MgSnBi2 in I-42d (at 3 GPa) was studied in DFT-LDA, where its theoretical band-gap energy equals 0.00 eV.
MgTa₂O₆ (magnesium tantalum oxide) in P4₂/mnm, tetragonal (biaxially strained by -1.5% in the (001) plane) was studied in GGA-PBEsol, where its mean atomic volume equals 11.2 Å³/atom. Measurements on unstrained MgTa2O6 (P42/mnm) find a volume of 11.38 Å³/atom (diffraction).
FeBr₂ (iron bromide) in C2/m, monoclinic was studied in rVV10 (remark: not the ground state), where its average distance from the Fe site to its 6 nearest neighbors equals 2.640 angstrom.
Within r²SCAN, Au₄SnSb (gold tin antimonide) in P4mm, tetragonal is found to have a mean atomic volume of 20.8 Å³/atom.